Computed values

intermetallic Ca$_2$PdAl$_3$ in No. 166 was studied in MACE-MPA-0 (machine-learned potential), where its Voigt–Reuss–Hill shear modulus equals 40.43 GPa, its VRH Young's modulus equals 100.7 GPa, its elastic stiffness c11 equals 120.7 GPa, its elastic stiffness c12 equals 40.40 GPa, its elastic stiffness c13 equals 37.84 GPa and its elastic stiffness c33 equals 119.6 GPa.
Sc$_2$SbTe in No. 187 was studied in r2SCAN, where its ρ$_{ph}$(300 K) in the ab plane equals 26.96 uOhm cm, its phonon contribution to the c-axis resistivity at 300 K equals 17.33 uOhm cm, its e-ph coupling constant equals 0.182 and its mean free path of electrons at 300 K equals 10.13 nm.
Within r2SCAN, intermetallic Co$_4$CuAgAl$_2$ in No. 65 (+4.5% biaxial strain in the (001) plane) (remark: doubtful: two programs disagree under PBEsol) is found to have a b-axis length of 7.517 Å and a shortest bond length from Al to its first coordination sphere of 2.585 Å.
intermetallic CoPt$_2$Cu in No. 123 was studied in optPBE-vdW, where its volume per atom equals 13.9 Å3/atom.
intermetallic La$_5$YAu$_4$Li$_2$ in No. 107 was studied in r2SCAN, where its computed E$_{gap}$ equals 0.00 eV.
Within HSE06, ordered In$_{1.5}$Ga$_{1.5}$As$_2$Bi in No. 156 (remark: doubtful: it includes the strain energy of another functional's geometry) is found to have an E$_f$ of -0.22 eV per atom.
Within LDA, the indium aluminum phosphide In$_2$AlP$_3$ in No. 20 is found to have a computed direct band gap of 1.188 eV.
Within rSCAN, the cobalt silicide Co$_3$Si in No. 194 is found to have a density of states within about 0.2 eV of the Fermi energy of 0.930 states/eV per atom.
intermetallic Sc$_2$PdAl$_3$ in No. 166 was studied in r2SCAN (remark: without LO-TO splitting), where its highest-frequency Γ mode without LO–TO splitting equals 442 cm-1.
Within r2SCAN+SOC, double perovskite WZnBa$_2$O$_6$ (+2.4% biaxial strain in the (110) plane) is found to have a strain energy per atom of 12.16 meV per atom and a mean in-plane normal stress in the tension-positive convention of 5.830 GPa.
IrSiSe in No. 14 was studied in r2SCAN (remark: doubtful: two programs disagree under PBEsol), where its direction-averaged hole mass m$_h$ (harmonic mean) equals 0.344 m_e.
Within AM05, BiIn$_2$PO$_8$ in No. 71 (remark: doubtful: it includes the strain energy of another functional's geometry) is found to have a ΔE$_{mix}$ vs. Cmmm InBiO$_4$ and Cmmm InPO$_4$ of 34.87 meV per atom.
Within PBEsol, the gold copper tin antimonide Au$_2$Cu$_2$SnSb in No. 107 is found to have a bulk modulus B of 109 GPa.
Ga2NiRhBa in I-4m2, No. 119 was studied in PBEsol, where its density of states within about 0.2 eV of the Fermi energy equals 0.393 states/eV per atom, its Voigt–Reuss–Hill shear modulus equals 30.13 GPa, its VRH Young's modulus equals 77.42 GPa, its elastic stiffness c11 equals 102.2 GPa, its elastic stiffness c12 equals 61.54 GPa and its elastic stiffness c13 equals 45.91 GPa.
Within PET-OMAD-S (machine-learned potential), the scandium vanadium oxide ScVO$_4$ in No. 63 is found to have a volume per atom of 12.9 Å3/atom. When ScVO4 (I41/amd) is measured, the volume is 11.72 Å³/atom (diffraction).
KNaCdSnS4 in I-4 was studied in r2SCAN, where its D$_{calc}$ equals 3.267 g/cm^3, its mean distance to the closest neighbouring atom equals 2.568 Å, its cell parameter a equals 7.008 Å, its length of lattice vector c equals 8.722 Å, its average distance between K and its 4 nearest neighbours equals 3.210 Å and its average distance between Na and its 4 nearest neighbours equals 2.788 Å.